Task: estimate the DD-r2SCANH result for Mn_Ti in tetragonal Sn2TiO4 (P42/mbc) (1 in 4).
Answer: calculated largest Eg near the Fermi energy 1.301 eV, calculated occupied-unoccupied gap 1.301 eV, total spin magnetic moment of the cell 3 Bohr magnetons and highest spin magnetic moment among all atomic sites 2.945 Bohr magnetons
In experiments on undoped Sn2TiO4 (P42/mbc), the band gap is 1.5 eV (powder, surface photovoltage spectroscopy).

Q: What does r²SCAN give for monoclinic ordered Sr2Al0.5Ga0.5Te4 (Pm)?
A: The average DOS within approximately ±0.4 eV of the Fermi level is 0.074 states/eV per atom and the ΔH_mix relative to Sr2GaTe4 (P21/m) and Sr2AlTe4 (P21/m) is 0.085 meV atom⁻¹.

Q: What does HSE give for V3Mo4 (R-3)?
A: The average DOS within approximately ±0.4 eV of the Fermi level is 0.602 states/eV per atom.

Task: estimate the r²SCAN result for the (11-20) surface plane of trigonal Hf2CN4 (P-3m1) (3.5 Å film).
Answer: electron affinity (EA) 3.1 eV

Task: estimate the r2SCAN+rVV10 result for β-RbCrCl3 (C2/m) (remark: not the ground state).
Answer: cell volume per atom 26 Å3/atom

Q: What does SCAN+rVV10 give for trigonal HfPtAl (P31m)?
A: The average DOS within approximately ±0.4 eV of the Fermi level is 0.411 states/eV per atom.

Q: What does r²SCAN give for cubic HfCoNi4 (F-43m)?
A: The average DOS within approximately ±0.4 eV of the Fermi level is 0.804 states/eV per atom, the degree of spin polarisation around EF is -39.61 % and the highest spin magnetic moment among all atomic sites is 1.769 Bohr magnetons.

Task: estimate the HSE result for Mg_Ti (next to 12 Mn and 4 Ti) in trigonal Ti3Mn8Ga (P3m1) (1 in 9) (remark: doubtful: the cells may differ in a second way, such as a distortion that only some of them made, so their differences needn't come from the stated change).
Answer: substitution energy E_sub 0.9 eV

Task: estimate the HSE result for tetragonal ordered Sr0.75Ca0.25ZrO3 (P-42m).
Answer: cell volume per atom 14 Å3/atom

Task: estimate the GGA-PBEsol result for tetragonal Cs2TlCl5 (I4mm).
Answer: formation enthalpy -1.5 eV/atom

Task: estimate the GGA-PBEsol result for Zr_Mo in rhombohedral MoB2 (1 in 8).
Answer: substitution energy E_sub -0.5 eV

Q: What does HSE give for the (100) surface plane of monoclinic Ti6Ni2N (C2/m) (15.1 Å film) (remark: doubtful: it includes the strain energy of another functional's geometry)?
A: The surface formation energy is 2.5 J/m2.